{"compound": "SrMgGe", "space_group": "F-43m", "method": "HSEsol", "theoretical Eg [eV]": 1.30}
{"compound": "tetragonal MoO2", "method": "r2SCAN+D3(BJ)", "V/N [Å³/atom]": 11.4, "measured": "volume 11.02 Å³/atom (diffraction)"}
{"compound": "Na4Br3Cl", "space_group": "Pm-3m", "system": "-1% biaxial strain in the (001) plane", "method": "DFT (r2SCAN)", "V/N [Å³/atom]": 24.6}
{"compound": "CaB2SnO6", "space_group": "R-3", "system": "-1.5% biaxial strain in the (10-10) plane", "method": "DFT-PBE", "remark": "doubtful", "hole eff. mass (directional harmonic avg.) [m0]": 2.442}
{"compound": "WS2", "system": "atomically thin sheet, under an in-plane biaxial strain of +1.5%", "method": "DFT (r2SCAN)", "strain energy Es [meV per atom]": 7.253, "mean in-plane stress (σxx + σyy)/2 (negative in compression) [N/m]": 2.730}
{"compound": "ReMoS2Se2", "space_group": "P3m1", "method": "PBE+D3(BJ)", "density ρ [g/cm^3]": 7.698, "mean nearest-neighbour distance [Å]": 2.438, "length of lattice vector a [Å]": 3.184, "c lattice constant [Å]": 12.39, "average distance from the Re site to its 6 nearest neighbors [Å]": 2.472}
{"compound": "Sr2BiNbO6", "space_group": "I4/m", "method": "revTPSS", "theoretical direct gap Eg,dir [eV]": 1.973}
{"compound": "rocksalt YBi", "space_group": "Fm-3m", "method": "RPBE", "V/N [Å³/atom]": 32.5}
{"compound": "HfSi2GeO8", "space_group": "P-1", "system": "at a pressure of 12 GPa", "method": "DFT (r2SCAN)", "hole eff. mass (directional harmonic avg.) [m0]": 1.527}
{"compound": "Ba2CaWO6", "space_group": "I4/m", "system": "+2.4% biaxial strain in the (110) plane", "method": "WC", "effective mass of electrons [m0]": 0.86}
{"compound": "NaNi3F7", "space_group": "Imma", "method": "PBE+U", "ΔEf [eV per atom]": -2.40}
{"compound": "FePd", "space_group": "Pm-3m", "method": "DFT-PBEsol", "remark": "not the ground state", "mean density of states in a window of roughly ±0.2 eV centred on EF [states/eV per atom]": 1.444, "spin polarisation of the electronic states near the Fermi level [%]": -86.26, "elastic stiffness constant C11 [GPa]": 128.5, "elastic stiffness constant C12 [GPa]": 210.2, "elastic stiffness constant C44 [GPa]": 83.75, "largest on-site spin moment [μB]": 3.033, "measured": "FePd (CuAuI type, P4/mmm): ordered moment 2.85 μB (for Fe)"}
{"compound": "TaW6", "space_group": "Fmmm", "system": "-2% (010) biaxial strain", "method": "SevenNet-l3i5 (machine-learned potential)", "strain energy Es [meV per atom]": 14.75, "mean in-plane normal stress in the tension-positive convention [GPa]": -7.338}
{"compound": "WTa2", "space_group": "P-3m1", "method": "EAM (force field)", "remark": "without LO-TO splitting", "highest-frequency Γ mode without LO–TO splitting [1/cm]": 170}
{"compound": "Ge3C", "space_group": "P3m1", "system": "+2.4% (10-10) biaxial strain, out-of-plane dimension fixed", "method": "DFT-PBEsol", "mean density of states in a window of roughly ±0.2 eV centred on EF [states/eV per atom]": 0.158, "strain energy Es [meV per atom]": 13.85, "mean in-plane normal stress in the tension-positive convention [GPa]": 5.237}
{"compound": "Co2Ge", "space_group": "Pnma", "method": "DFT-PBEsol", "V/N [Å³/atom]": 11.1}
{"compound": "BaPbSn2O6", "space_group": "P4/mmm", "system": "at a pressure of 15 GPa", "method": "DFT-PBEsol", "theoretical direct gap Eg,dir [eV]": 2.856}
{"compound": "EuGeSb2", "space_group": "P3m1", "method": "SevenNet-l3i5 (machine-learned potential)", "remark": "doubtful: it relaxed to a cell whose proportions differ from the given one's by over 8%", "V/N [Å³/atom]": 37.4}
{"compound": "ordered Sn0.25Si0.75O2", "space_group": "C2", "system": "-3.6% (001) biaxial strain, out-of-plane dimension fixed", "method": "mBJ", "theoretical Eg [eV]": 5.59}
{"compound": "CuSn3O4", "system": "atomically thin sheet, uniaxial strain of +6% in the sheet plane, transverse to the shortest primitive vector", "method": "DFT-PBEsol", "mean nearest-neighbour distance [Å]": 2.069, "z_max − z_min of the atomic positions [Å]": 2.297, "min. Cu–1NN distance [Å]": 1.954, "maximum first-shell bond length around copper [Å]": 1.954, "resulting in-plane strain in the transverse direction [%]": -0.477}
{"compound": "Zn3SSeTe", "space_group": "P3m1", "method": "PET-OMat-S (machine-learned potential)", "elastic stiffness constant C44 [GPa]": 22.38, "Poisson's ratio (Hill)": 0.290, "polycrystalline longitudinal sound velocity [km s⁻¹]": 4.202, "polycrystalline transverse sound velocity [km s⁻¹]": 2.284, "Debye temperature ΘD from the average sound velocity [K]": 261.7}
{"compound": "AlTaO4", "space_group": "I4_1md", "method": "HSEsol", "theoretical Eg [eV]": 4.12}
{"compound": "zinc-blende GaAs", "space_group": "F-43m", "system": "-3% biaxial strain in the (001) plane", "method": "PBE0@PBE", "theoretical Eg [eV]": 1.59, "measured": "unstrained GaAs (sphalerite, F-43m): band gap 1.43 eV (at Γ)"}
{"compound": "Ba2SnTiO6", "space_group": "P4/mmm", "method": "rigid-ion Morse (force field)", "remark": "without LO-TO splitting", "highest-frequency Γ mode without LO–TO splitting [1/cm]": 717}
{"compound": "Cu2GaAl2", "space_group": "P3m1", "method": "DFT-PBEsol", "V/N [Å³/atom]": 14.5}
{"compound": "isoferroplatinum (Pt3Fe)", "method": "DFT-PBEsol", "remark": "not the ground state", "lowest optical phonon frequency at Γ (imaginary shown as negative) [1/cm]": 111.8}
{"compound": "ordered Ta0.5Nb0.5Co3", "space_group": "P4/mmm", "system": "at a pressure of 16 GPa", "method": "DFT-PBE", "mean density of states in a window of roughly ±0.2 eV centred on EF [states/eV per atom]": 0.893}
{"compound": "SnGeSb2Te5", "space_group": "P1", "system": "P1 order with 44% unlike pairs", "method": "DFT-PBE", "remark": "doubtful: it includes the strain energy of another functional's geometry", "ΔEf [eV per atom]": -0.09}
{"compound": "GeSiN2O", "space_group": "P1", "system": "ordering with P1 symmetry, 62% of pairs unlike", "method": "MS2", "remark": "doubtful: it includes the strain energy of another functional's geometry", "E − E(Cm ordering) [meV per atom]": -6.993}
{"compound": "Pb3ZrTi2O9", "space_group": "P4/mmm", "method": "DFT-PBE", "ΔEf [eV per atom]": -2.34}
{"compound": "AlAsO4", "space_group": "I-4", "method": "DFT (LDA)", "mean clamped-ion dielectric constant": 2.459, "polarization-averaged long-wavelength refractive index": 1.568, "birefringence Δn (ne − no)": 0.010, "measured": "AlAsO4 (trigonal, P3121): refractive index 1.596 (at 589.6 nm)"}
{"compound": "TiSiO4", "space_group": "Cmmm", "method": "DFT-PBE", "polycrystalline transverse sound velocity [km s⁻¹]": 5.910, "Debye temperature ΘD from the average sound velocity [K]": 926.4}